Calculated properties

crystal, symmetry, functional, result, expt.
Cs2TeOF4, Cmcm, r2SCAN+rVV10, volume per atom 21.0 Å^3/atom, volume = 21.96 Å³/atom (diffraction)
tetragonal Mg2GeSiP4, "I-4, #82", Boltzmann equation in r2SCAN, "r2SCAN BTE coherent share of κ_lat at 300 K 1.00 %; lattice thermal conductivity anisotropy ratio κ_max/κ_min at 300 K (BTE, r2SCAN) 1.02; lattice thermal conductivity along the least conductive direction at 300 K (BTE, r2SCAN) 21.47 W m-1 K-1; average phonon broadening relative to mode frequency at 300 K from the BTE with the r2SCAN functional 0.60 %; lattice thermal conductivity (κxx + κyy + κzz)/3 at 300 K (r2SCAN, BTE) 21.65 W m-1 K-1", -